With DD-RSH-CAM, we obtain for NaAsS2 (Cc, No. 9) a theoretical widest gap near the Fermi level of 2.739 eV and a theoretical gap between filled and empty levels of 2.739 eV. In experiments on NaAsS2 (P21/c), the band gap is 2.23 eV. With rSCAN, we obtain for MgO (P3m1, No. 156) a theoretical widest gap near the Fermi level of 4.241 eV and a theoretical gap between filled and empty levels of 4.241 eV. Experimentally, MgO (Fm-3m) has a band gap of 7.6 eV. With hybrid DFT (HSE06), we obtain for ordered GeS0.5Se0.5 (P3m1, No. 156) a theoretical widest gap near the Fermi level of 0.442 eV and a theoretical gap between filled and empty levels of 0.442 eV. When GeS0.5Se0.5 (alloy, Pnma) is measured, the band gap is 1.28 eV (optical absorption). Calculations on Se substituting for S in AgPS (Pnma) (1 in 8) with evGW@r²SCAN yield a theoretical widest gap near the Fermi level of 0.747 eV and a theoretical gap between filled and empty levels of 0.747 eV. Calculations on the point defect Cr_{Y} in Y2C3N6 (P-1, No. 2) (sublattice concentration 1/6) with GW (G0W0@r²SCAN) yield a theoretical widest gap near the Fermi level of 3.025 eV and a theoretical gap between filled and empty levels of 3.025 eV. Calculations on Lu substituting for Sb in SnSb2Te4 (R-3m) (1 in 8) with hybrid DFT (HSE06) yield a theoretical widest gap near the Fermi level of 0.872 eV and a theoretical gap between filled and empty levels of 0.872 eV. With MN15-L, we obtain for B2PAs (I-42d) a theoretical widest gap near the Fermi level of 1.381 eV and a theoretical gap between filled and empty levels of 1.381 eV. Calculations on ordered Mg0.25Cd0.25Zn0.5O (P-42m, No. 111) with DD-r²SCANH yield a theoretical widest gap near the Fermi level of 3.299 eV and a theoretical gap between filled and empty levels of 3.299 eV. With hybrid DFT (HSE06), we obtain for the point defect Al_{Zn} (site 1 of 3) in ordered Cd0.25Zn0.75Se (Cm, No. 8) (sublattice concentration 1/12) a theoretical widest gap near the Fermi level of 1.903 eV and a theoretical gap between filled and empty levels of 0.000 eV. When Cd0.25Zn0.75Se (alloy, F-43m) is measured, the band gap is 2.46 eV (film, 15 K, photoluminescence). With hybrid DFT (HSE06), we obtain for a neutral Cu interstitial in Na3TeH (Pm-3m) (40-atom cell) a theoretical widest gap near the Fermi level of 2.785 eV and a theoretical gap between filled and empty levels of 0.000 eV. With DFT (PBEsol), we obtain for Y3Ag3SnSe8 (R-3m) a theoretical widest gap near the Fermi level of 0.579 eV and a theoretical gap between filled and empty levels of 0.000 eV. With hybrid DFT (HSE06), we obtain for the point defect V_{As} (q = 0) (site 1 of 2) in Al6P3As2Sb (Cm, No. 8) (supercell of 36 atoms) a theoretical widest gap near the Fermi level of 0.506 eV and a theoretical gap between filled and empty levels of 0.000 eV. With hybrid DFT (HSE06), we obtain for ordered Sn0.125Ge0.75Si0.125 (Pm, No. 6) a theoretical widest gap near the Fermi level of 0.214 eV and a theoretical gap between filled and empty levels of 0.214 eV. Calculations on the point defect V_{S} (q = 0) (site 1 of 6) in Ag2In2SiS6 (Cc, No. 9) (supercell of 44 atoms) with hybrid DFT (HSE06) yield a theoretical widest gap near the Fermi level of 2.379 eV and a theoretical gap between filled and empty levels of 2.379 eV. As measured, undoped Ag2In2SiS6 (monoclinic, Cc) has a band gap of 2.41 eV. With B1WC, we obtain for the point defect V_{Sb} (q = 0) in ordered InAs0.5Sb0.5 (Pmc21, No. 26) (supercell of 32 atoms) (remark: doubtful: the k-mesh, or the interpolation on it, may be too coarse) a theoretical widest gap near the Fermi level of 0.497 eV, a theoretical gap between filled and empty levels of 0.497 eV and a net spin moment of the cell of 1 μB. When InAs0.5Sb0.5 (alloy, zinc blende, F-43m) is measured, the band gap is 0.11 eV (film, 5 K, magneto-infrared transmission). With hybrid DFT (HSE06), we obtain for the point defect Ge_{Al} in orthorhombic perovskite ScAlO3 (25% Ge substitution) a theoretical widest gap near the Fermi level of 4.008 eV, a theoretical gap between filled and empty levels of 0.825 eV, a net spin moment of the cell of 1 μB and a largest spin moment on one atom of 0.303 μB. Calculations on the point defect C_{N} (site 7 of 8) in YSc4In3N8 (Cm, No. 8) (sublattice concentration 1/16) with DD-RSH-CAM yield a theoretical widest gap near the Fermi level of 1.165 eV, a theoretical gap between filled and empty levels of 0.676 eV, a net spin moment of the cell of 1 μB and a largest spin moment on one atom of 0.489 μB. With hybrid DFT (HSE06), we obtain for ordered Mg0.4Cd0.2Zn0.4S (I-4m2, No. 119) a theoretical widest gap near the Fermi level of 3.358 eV and a theoretical gap between filled and empty levels of 3.358 eV. Calculations on ordered In0.8Al0.2N (Cm, No. 8) with B3LYP yield a theoretical widest gap near the Fermi level of 1.532 eV and a theoretical gap between filled and empty levels of 1.532 eV. With hybrid DFT (HSE06), we obtain for the point defect Y_{La} (q = 0) (site 1 of 2) in La2YLuO6 (R3, No. 146) (supercell of 30 atoms) a theoretical widest gap near the Fermi level of 5.436 eV and a theoretical gap between filled and empty levels of 5.436 eV. Calculations on Hg substituting for Al (site 1 of 2) in GaAl3P4 (Pmm2) (1 in 12) with DFT (PBEsol) yield a theoretical widest gap near the Fermi level of 1.376 eV and a theoretical gap between filled and empty levels of 0.000 eV. With DFT (r2SCAN), we obtain for the point defect Zr_{i} (q = 0) in Na2ZrF6 (P-31m, No. 162) (supercell of 27 atoms) a theoretical widest gap near the Fermi level of 5.101 eV and a theoretical gap between filled and empty levels of 0.363 eV. Calculations on the point defect Sn_{Sb} in LiCu2SbSe4 (I-42m, No. 121) (sublattice concentration 1/4) with AM05 yield a theoretical widest gap near the Fermi level of 0.379 eV and a theoretical gap between filled and empty levels of 0.000 eV. With r²SCAN50, we obtain for K2TlFeO4 (I-4, No. 82) (remark: not the ground state) a theoretical widest gap near the Fermi level of 5.434 eV, a theoretical gap between filled and empty levels of 5.434 eV and a largest spin moment on one atom of 4.308 μB. Calculations on Mg2V2O7 (C2/m, No. 12) with MS1 yield a theoretical widest gap near the Fermi level of 3.005 eV and a theoretical gap between filled and empty levels of 3.005 eV. Calculations on a neutral H interstitial in Pb8S5Se3 (Pmm2) (32-atom cell) with optB88-vdW yield a theoretical widest gap near the Fermi level of 0.351 eV and a theoretical gap between filled and empty levels of 0.000 eV. With DFT (PBEsol), we obtain for K2NaBP2 (C2/m) a theoretical widest gap near the Fermi level of 1.797 eV and a theoretical gap between filled and empty levels of 1.797 eV. With hybrid DFT (HSE06), we obtain for a neutral N vacancy (site 2 of 7) in Ga6AlN7 (Cm) (28-atom cell) a theoretical widest gap near the Fermi level of 2.637 eV and a theoretical gap between filled and empty levels of 0.000 eV. Calculations on thortveitite-type In2Ge2O7 with HISS yield a theoretical widest gap near the Fermi level of 5.140 eV and a theoretical gap between filled and empty levels of 5.140 eV. When it is measured, the band gap is 4.43 eV. Calculations on the point defect Te_{I} (site 2 of 5) in CdI2 (P-3m1, No. 164) (sublattice concentration 1/30) with rVV10 yield a theoretical widest gap near the Fermi level of 1.419 eV and a theoretical gap between filled and empty levels of 0.000 eV. In experiments on undoped CdI2 (phase not stated), the band gap is 3.5 eV. With HISS, we obtain for a vanadium substitutional on Zr in a sheet of ordered Zr0.5Ti0.5I2 (sublattice concentration 1/6) a theoretical widest gap near the Fermi level of 1.207 eV, a theoretical gap between filled and empty levels of 1.207 eV, a net spin moment of the cell of 3 μB and a largest spin moment on one atom of 2.700 μB. Calculations on the point defect Hf_{Mo} in wolframite-type MgMoO4 (sublattice concentration 1/4) with DD-r²SCANH (remark: doubtful) yield a theoretical widest gap near the Fermi level of 2.747 eV. Measurements on undoped MgMoO4 (C2/m) find a band gap of 4.97 eV (single crystal, optical absorption edge).